## CuAgGdI5 [P-1, no. 2]
DFT (r2SCAN) results
ρ: 5.37 g/cc
energy relative to the most stable decomposition products: 24 meV per atom
cohesive energy: 3.05 eV/atom

## BI3 [P6_3/m, no. 176]
r2SCAN+rVV10 results
magnetization M: 0.00 μ_B/atom

## FeVB [Cmcm, no. 63]
DFT (r2SCAN) results
ρ: 6.58 g/cc
energy relative to the most stable decomposition products: 50 meV per atom
cohesive energy: 5.74 eV/atom
DOS at EF: 0.42 per eV per atom

## Li2GeVO5 [P4/nmm, no. 129]
DFT (r2SCAN) results
remark: the magnetic order is undecided
magnetization M: 0.00 μ_B/atom

## TiSnB2O6 [R-3, no. 148]
DFT (r2SCAN) results
fraction of tin s states at the valence band edge: 34 %

## Ba3Ti3O12B2 [P-62m, no. 189]
DFT (r2SCAN) results
ρ: 4.99 g/cc
energy relative to the most stable decomposition products: 14 meV per atom
cohesive energy: 6.55 eV/atom

## Hg2As3I [C2/c, no. 15]
hybrid DFT (HSE06) results
computed bandgap energy: 1.36 eV

## CoNiKSe2 [C222, no. 21]
DFT (r2SCAN) results
formation enthalpy: -0.63 eV/atom

## RhCs2H5 [P4_2nm, no. 102]
DFT (r2SCAN) results
ρ: 3.32 g/cc
cohesive energy: 2.56 eV/atom

## Ca5Ti3F16 [R-3m]
DFT (r2SCAN) results
cell volume per atom: 12.6 Å³ per atom

## rock-salt AgCl [Fm-3m, no. 225]
DD-RSH-CAM with spin-orbit coupling results
computed bandgap energy: 3.58 eV
observed: band gap = 3.25 eV

## Na2PtO6H6 [P-3, no. 147]
r2SCAN+rVV10 results
magnetization M: 0.00 μ_B/atom

## ZnAgF5 [C2/c, no. 15]
DFT (r2SCAN) results
formation enthalpy: -1.78 eV/atom

## LiMn6Ga2Ge4 [P6/mmm]
DFT (PBE) results
cell volume per atom: 14.4 Å³ per atom

## ZnBa2F6 [I4/mmm, no. 139]
hybrid DFT (HSE06) results
computed Eg (direct): 8.12 eV

## SnEuSr2S4 [P4/mmm, no. 123]
hybrid DFT (HSE06) results
computed bandgap energy: 0.93 eV